Calculated properties

Formula	Space group	lab value	Functional	Calculated minimum direct band gap [eV]
GaAl3N4	P3m1	Al0.75Ga0.25N (alloy, wurtzite, P63mc): band gap = 5.25 eV (film, 300 K, deep-UV photoluminescence)	evGW0@PBEsol	5.096